| Formula | Symmetry | Case | Theory | Calculated energy gap [eV] | experiment |
|---|---|---|---|---|---|
| GaN | - | (10-10) thin film, around 8 angstroms thick, outermost gallium swapped out for boron | DFT-PBE | 2.1 | - |
| beta-GaSe | P63/mmc | sheet, 2 layers | HSE06+D3(BJ) | 2.4 | GaSe (P63/mmc): band gap 2.3 eV (film, 3 layers, 77 K, scanning tunnelling spectroscopy) |
| PbSi4C4Sn | R3m | two-dimensional (2D) nanosheet, 2-layer slab | rev-vdW-DF2 | 0.0 | - |
| AuCuSb | Pmm2 | - | DFT-PBEsol | 0.0 | - |
| Li8Na4Hg3Pb | Pm-3m | - | DFT-r2SCAN | 0.0 | - |
| TiSb2 | I4/mcm | - | DFT-r2SCAN | 0.0 | - |
| (11-20)-oriented CaHfO2F2 surface | R3m | slab thickness = 5.5 Å | HSE06@PBE | 6.2 | - |
| CdMg5O6 | R3 | - | DFT-r2SCAN | 2.9 | - |
| AlIn5WO12 | P1 | - | PBE0 | 4.6 | - |
| WMo2S3Se3 | Cm | two-dimensional (2D) nanosheet, 2-layer slab | rev-vdW-DF2 | 0.9 | - |
| MgZnSi2P4 | P2_1 | - | DFT-HSE06 | 2.3 | - |
| HfSnO4 | Cmmm | - | HSE06@PBE | 4.2 | - |
| PdPtSe4O10 | P-1 | - | DFT (LDA) | 0.4 | - |
| diamond cubic Si | Fd-3m | - | HSE06@PBE | 1.2 | band gap 1.11 eV (diamond, 298 K) |
| VTaC2 | - | (11-20) thin film, slab thickness ca. 9 Å, Miller indices {110} in the underlying cubic lattice, Mo substitution at the outermost V positions | DFT-PBE | 0.0 | - |
| SiGe5C6 | P31m | - | HSE06@PBE | 1.3 | - |
| K8Se3S | Pm-3m | - | HSE06@PBE | 2.9 | - |
| ScInN2 | - | (110) thin film, slab thickness ca. 9 Å, Miller indices {100} in the underlying cubic lattice, Y substitution at the outermost Sc positions | DFT (LDA) | 0.0 | - |
| (11-20)-oriented InAl2P3 surface | P3m1 | slab thickness = 6.0 Å | HSE06@PBE | 1.3 | - |
| (110)-oriented TiSnS4 surface | Imma | slab thickness = 5.0 Å | HSE03 | 1.4 | - |
| (11-20)-oriented HfVN2 surface | P-6m2 | slab thickness = 7.3 Å | DFT-r2SCAN | 0.0 | - |
| low cristobalite (SiO2) | - | (001) slab, slab thickness = 7.0 Å | DFT-HSE06 | 5.2 | bulk SiO2 (hexagonal, P3121): band gap 8.9 eV (direct) |
| YScN2 | - | (110) thin film, slab thickness ca. 10 Å, Miller indices {100} in the underlying cubic lattice, In substitution at the outermost Y positions | DFT-PBE | 0.4 | - |
| In2GaAlSb4 | I-42m | - | DFT-r2SCAN | 0.5 | - |